Calculated properties

Crystal; Space group; Case; Method; Remark; Result; measured
La2Co17; R-3m; -; GGA-PBEsol; -; atomic volume 12.5 Å³/atom; -
InGeBi; Cm; -; optB86b-vdW; doubtful: it includes the strain energy of another functional's geometry; formation energy per atom 0.12 eV atom⁻¹; -
MnNi6Mg; P-6m2; -; r2SCAN-L; -; theoretical band gap 0.00 eV; -
Ba2Zn7Ga; P-4m2; -; PET-OMat-S (machine-learned potential); without LO-TO splitting; highest optical phonon frequency at Γ 158 cm-1; -
Pt3Cu3Ga2; Pmmm; -; r²SCAN; -; Debye temperature (elastic) 312.3 K; -
CeAuGe; P63mc; -2.4% biaxial strain parallel to (11-20); GGA-PBEsol; doubtful: the average over energy may be far from the value at the Fermi level itself, and can even change the other way; D(E) averaged from about 0.2 eV below to about 0.2 eV above EF 2.618 states/eV per atom; -
inverse Heusler Mn2CoGe; F-43m; +3.6% uniaxial strain along [110], other dimensions held; PBEsol+DMFT; -; "largest paramagnetic-state d-shell local moment at long times 2.878 Bohr magnetons; largest instantaneous d-shell magnetic moment 3.180 Bohr magnetons"; -
Pt4SSe6Te; P3m1; -; HSE06+D3(BJ); doubtful: it relaxed to a cell whose proportions differ from the given one's by over 8%; theoretical band gap 0.00 eV; -
Nb5In11; P4mm; -; mBEEF; doubtful: it includes the strain energy of another functional's geometry; formation energy per atom 0.03 eV atom⁻¹; -
MnPdPtO6; P-31c; magnetic moments reversed on every other (0001) plane; LDA+U; -; largest local spin magnetic moment μ_spin 3.057 Bohr magnetons; -
HfWO5; Pm; -; GGA-PBEsol; -; theoretical band gap 0.34 eV; -
Zr2Ir2Cu; C2/c; -; r²SCAN; -; atomic volume 17.1 Å³/atom; -
Sn2FeTe2F2; P-4m2; -; GGA-PBEsol; -; magnetic moment per atom 0.00 μB per atom; -
CH7N7O4; Pc; -3% (001) biaxial strain, out-of-plane dimension fixed; r2SCAN+D4; -; theoretical band gap 2.29 eV; -
MnRhCoAl; P-43m; -; HSE; doubtful: it includes the strain energy of another functional's geometry; relative energy vs. F-43m ordering -0.140 meV/atom; -
LaAu2Li2; I4/mmm; -1.6% biaxial strain parallel to (001); HSE; -; theoretical band gap 0.00 eV; -
Ag4Cd2SiGeS8; Pm; -2% biaxial strain in the (001) plane; r²SCAN; -; atomic volume 22.2 Å³/atom; -
SiO2; C2; -; GGA-PBEsol; -; "lattice parameter a 7.656 Å; lattice parameter b 12.04 Å; c 4.951 Å; density ρ 1.913 g/cm^3; average nearest-neighbor distance 1.631 Å; ∠(a, c) of the conventional cell 113.9 degrees"; SiO2 (amorphous, fused quartz): density 2200 kg/m³ (298 K)
B20 PtAl; P213; -; r²SCAN; -; "lattice parameter a 4.878 Å; density ρ 12.71 g/cm^3; average nearest-neighbor distance 2.603 Å; shortest Pt–neighbor distance in the first coordination shell 2.603 Å; longest Pt–X distance (X = first-shell neighbor) 2.625 Å"; a = 4.863 Å (FeSi type, powder XRD with LaB6 standard), density 12.8 g/cm³ (X-ray)
HfTiMo2Si8; P2; -; LDA; -; D(E) averaged from about 0.4 eV below to about 0.4 eV above EF 0.355 states/eV per atom; -
In4Al2Sb3As3; P-4m2; -; r²SCAN; -; "stiffness matrix element C33 79.84 GPa; stiffness matrix element C44 36.32 GPa; ν (Hill average) 0.276; calculated Vickers hardness (empirical relation) 4.309 GPa; aggregate compressional wave velocity VP 4.242 km/s; shear sound speed (polycrystalline) 2.358 km/s"; -
InSe; -; nanosheet, uniaxial Δa/a0 = +0.8%, with a the shortest lattice vector; vdW-DF-C09; -; electron affinity χ 4.38 eV; -
AuCd2; Immm; -; PET-OMat-S (machine-learned potential); -; lowest zone-centre optic mode frequency (negative when imaginary) 73.99 cm-1; -
CaSiS3; Pm-3m; -; HISS; -; compression modulus 86 GPa; -